Nb1 Pt1 Si1 [P6₃mc]
functional: r²SCAN
remark: doubtful
phonon resistivity ρph perpendicular to c at T = 300 K: 151.9 micro-ohm cm
phonon resistivity ρph parallel to c at T = 300 K: 174.1 micro-ohm cm
λep: 1.471
mean free path of electrons at 300 K: 1.056 nm

As2 P1 Sb3 Y6 [C2/m]
functional: HSE12
calculated VBM–CBM gap: 0.00 eV

C3 Si1 Ta1 W1 [P3m1]
functional: HSE
calculated VBM–CBM gap: 0.00 eV

S2 Se3 Sr6 Te1 [C2/m]
functional: GGA-PBEsol
formation energy from the elements: -2.04 eV/atom

ordered BaSe₀.₂₅Te₀.₇₅ [Pmmm], -2.4% biaxial (001) strain at constant perpendicular cell length
functional: GGA-PBEsol
lowest zone-centre optic mode frequency (negative when imaginary): 37.38 cm^-1
relative permittivity εr (electronic contribution, averaged over directions): 6.351
long-wavelength refractive index n∞ averaged over polarisation directions: 2.520

InNbO4 [F-43m]
functional: mBEEF
formation energy from the elements: -2.38 eV/atom

Br2 H1 K1 [R-3m], -3.6% [1-100] uniaxial strain
functional: GGA-PBEsol
average volume per atom: 35.5 Å3/atom

wurtzite ZnS, pressurized to 6 GPa
functional: r²SCAN
average volume per atom: 18.3 Å3/atom
experiment: ZnS (P63mc) at ambient pressure: volume = 19.81 Å³/atom (diffraction)

Ba2Bi3 [C2/m]
functional: HSE
average volume per atom: 38.9 Å3/atom
experiment: Ba2Bi3 (Immm): volume = 38.43 Å³/atom (293 K, diffraction)

zinc-blende CoN, -1.5% [110] uniaxial strain
functional: HSE
remark: without LO-TO splitting
highest-frequency Γ mode without LO–TO splitting: 688 cm^-1

SrBi2HfO6 [R3], at 9 GPa
functional: HSE
average volume per atom: 14.3 Å3/atom

Al1 Ca1 Ga2 Zn1 [I-4m2], ε_biax = +1.5% in the (001) plane
functional: r²SCAN
remark: without LO-TO splitting
highest-frequency Γ mode without LO–TO splitting: 275 cm^-1